First-principles data

According to HSE06 hybrid DFT, the magnesium indium aluminum telluride Mg5InAl9Te20 (space group I-4) has a theoretical band gap in the presence of spin-orbit coupling of 2.50 eV.
At the HSEsol level, CuIn23Sb8S48 (space group Pm) shows a theoretical band gap in the presence of spin-orbit coupling of 0.84 eV, a density of 4.76 g/cm³ and a ΔE vs. competing phases of 57 meV atom⁻¹.
At the HSE06+D3 level, GeSi17C18 (space group Pm) shows a theoretical band gap in the presence of spin-orbit coupling of 3.10 eV and a ΔE vs. competing phases of 22 meV atom⁻¹.
According to HSE06 hybrid DFT, MnV4O8(AsO4)3 (space group P-4) has a theoretical band gap in the presence of spin-orbit coupling of 2.72 eV.
According to HSE06 hybrid DFT, Na6MgScAl3SnO12 (space group C2) has a theoretical band gap in the presence of spin-orbit coupling of 5.60 eV.
Experiment gives CuAl0.25Ga0.75Te2 (alloy, I-42d) a band gap of 1.34 eV (nanostructure). According to HSE06 hybrid DFT, Cu4Ga3AlTe8 (space group P-4) has a theoretical band gap in the presence of spin-orbit coupling of 1.26 eV.
At the HSEsol level, Mg16Cd7Sb2Te23 (space group P1) shows a theoretical band gap in the presence of spin-orbit coupling of 1.66 eV, a density of 4.52 g/cm³ and a ΔE vs. competing phases of 49 meV atom⁻¹.
At the HSE06 hybrid DFT level, the thallium strontium zinc oxide Tl2Sr11Zn23O36 (space group P1) shows a theoretical band gap in the presence of spin-orbit coupling of 2.19 eV and a density of 6.30 g/cm³.
According to HSE06 hybrid DFT, (H3O)8NiSn3(Cl2)Cl22·32H2O (space group P1) has a theoretical band gap in the presence of spin-orbit coupling of 2.85 eV.
At the HSEsol level, Cs8BiTa7Si8S40 (space group P1) shows a theoretical band gap in the presence of spin-orbit coupling of 0.90 eV, a density of 4.03 g/cm³ and a ΔE vs. competing phases of 41 meV atom⁻¹.
At the HSE06 hybrid DFT level, Zn8SeS7 (space group Pm) shows a theoretical band gap in the presence of spin-orbit coupling of 3.06 eV.
At the r2SCANh level, Zn8Al8BiAs7S8 (space group R3m) shows a theoretical band gap in the presence of spin-orbit coupling of 1.21 eV, a density of 4.13 g/cm³ and a ΔE vs. competing phases of 31 meV atom⁻¹.
According to HSE06 hybrid DFT, TlHo2(AsO4)3 (space group Fddd) (remark: 4f levels left out) has a theoretical band gap in the presence of spin-orbit coupling of 4.17 eV.
At the r2SCANh level, Sr4Ag6HgCd(AsO4)6 (space group P-1) shows a theoretical band gap in the presence of spin-orbit coupling of 2.17 eV, a density of 5.82 g/cm³ and a ΔE vs. competing phases of 31 meV atom⁻¹.
According to r2SCAN meta-GGA, Cs8Sn7TeI8O48 (space group P3) has a theoretical band gap in the presence of spin-orbit coupling of 2.00 eV.
At the HSE06 hybrid DFT level, LiScU2O4Cl8 (space group P-1) shows a theoretical band gap in the presence of spin-orbit coupling of 3.03 eV.